Computed values

According to DFT (r2SCAN), AlTe in Fm$\bar{3}$m has an a-axis length of 5.838 Å, a ρ$_{calc}$ of 5.161 g/cm^3, an average nearest-neighbor distance ⟨d$_{NN}$⟩ of 2.919 Å and an average distance between Te and its 6 nearest neighbours of 2.919 Å.
At the DFT (r2SCAN) level, an Ag$_{\mathrm{Au}}$ center (next to 6 Al and 4 Au) in Al$_2$Au$_3$ in Pnma (site fraction 1/24) shows an a-axis length of 12.18 Å, a b lattice parameter of 3.627 Å, a c-axis lattice parameter of 8.010 Å, an average distance from the dopant site to its 10 nearest neighbors of 2.793 Å and a volume change per atom of 0.040 %.
At the hybrid DFT (HSE06) level, Lu$_2$O$_7$Si$_2$ in C2/m shows an a-axis length of 6.763 Å, a b lattice parameter of 8.872 Å and a c-axis lattice parameter of 4.732 Å. In experiments on it, a = 6.762, b = 8.835, c = 4.711 Å (293 K, X-ray diffraction, on the paper's own axes).
According to DFT (r2SCAN), AgAlY in P$\bar{6}$2m has an a-axis length of 7.236 Å, a c-axis lattice parameter of 4.216 Å, a ρ$_{calc}$ of 5.830 g/cm^3, an average nearest-neighbor distance ⟨d$_{NN}$⟩ of 2.836 Å and an average distance between Ag and its 9 nearest neighbours of 2.913 Å.
According to DFT-PBEsol, a Na$_{\mathrm{Fe}}$ center in Heusler Co$_2$FeGa (site fraction 1/8) has an a-axis length of 5.653 Å, an average distance from the dopant site to its 8 nearest neighbors of 2.545 Å and a volume change per atom of 0.880 %.
At the DFT (r2SCAN) level, a Hg$_{\mathrm{Zn}}$ center in FeO$_3$Zn in R$\bar{3}$ (site fraction 1/8) shows an a-axis length of 5.051 Å, a c-axis lattice parameter of 13.85 Å and a volume change per atom of 2.643 %.
At the DFT (r2SCAN) level, Li substituting for Zr in rock-salt ZrC in Fm-3m (1 in 16) shows an a-axis length of 4.708 Å, an average distance from the dopant site to its 6 nearest neighbors of 2.437 Å and a volume change per atom of -0.226 %.
At the DFT (r2SCAN) level, a Si$_{\mathrm{Sb}}$ center (site 1 of 3) in Al$_2$In$_2$PSb$_3$ in Pm (site fraction 1/12) shows an a-axis length of 7.490 Å, a b lattice parameter of 4.319 Å, a c-axis lattice parameter of 7.613 Å, an average distance from the dopant site to its 4 nearest neighbors of 2.530 Å and a volume change per atom of -1.876 %.
At the DFT (r2SCAN) level, an O$_{\mathrm{N}}$ center (next to 5 Ti and 1 Zr) in N$_5$Nb$_2$Ti$_2$Zr in I4mm (site fraction 1/25) shows an a-axis length of 3.102 Å, a c-axis lattice parameter of 22.05 Å, an average distance from the dopant site to its 6 nearest neighbors of 2.289 Å and a volume change per atom of 0.191 %.
At the DFT (r2SCAN) level, Nb$_2$Pd$_9$Y in P4/mmm shows an a-axis length of 3.983 Å and a c-axis lattice parameter of 12.03 Å.
According to DFT (r2SCAN), AlAs$_6$In$_6$Sb in R3m has an a-axis length of 4.319 Å and a c-axis lattice parameter of 74.37 Å.
According to hybrid DFT (HSE06), a Zn$_{\mathrm{Cd}}$ center in hexagonal CdSe (Zn doping level: 12.5%) has an a-axis length of 4.306 Å, a c-axis lattice parameter of 7.030 Å, an average distance from the dopant site to its 4 nearest neighbors of 2.509 Å and a volume change per atom of -2.716 %.
According to DFT (r2SCAN), Ge$_2$N$_8$Si$_3$Sn in Pm has an a-axis length of 7.865 Å, a b lattice parameter of 3.040 Å and a c-axis lattice parameter of 7.985 Å.
According to DFT (r2SCAN), a B$_{\mathrm{C}}$ center (site 2 of 4) in C$_4$N$_3$Na in P$\bar{1}$ (B doping level: 12.5%) has an a-axis length of 3.441 Å, a b lattice parameter of 8.166 Å, a c-axis lattice parameter of 8.992 Å, a mean separation between the doped site and its nearest neighbour (NN) of 1.276 Å and a volume change per atom of -0.543 %.
At the hybrid DFT (HSE06) level, Al$_2$SSi in I$\bar{4}$2d shows an a-axis length of 5.544 Å and a c-axis lattice parameter of 11.26 Å.
According to DFT-PBEsol, Ni$_2$O$_7$Sc$_2$ in Fd$\bar{3}$m has an a-axis length of 9.424 Å.